When ordered Sc₀.₅Al₀.₅N in I4₁/amd, tetragonal is calculated with DFT-PBEsol, the V/N is 9.9 Å³ per atom. We ran PET-MAD-S 1.6 (machine-learned potential) on SnPb₃Ge₄ in Amm2, orthorhombic and found that its V/N is 31.4 Å³ per atom. When TaWMo₂ in Fm3̄m, cubic is calculated with PET-OMat-S (machine-learned potential), the V/N is 16.4 Å³ per atom. When rutile (TiO₂) is calculated with MACE-MPA-0 (machine-learned potential), the V/N is 10.7 Å³ per atom. In the lab, it shows a volume of 10.39 Å³/atom (diffraction).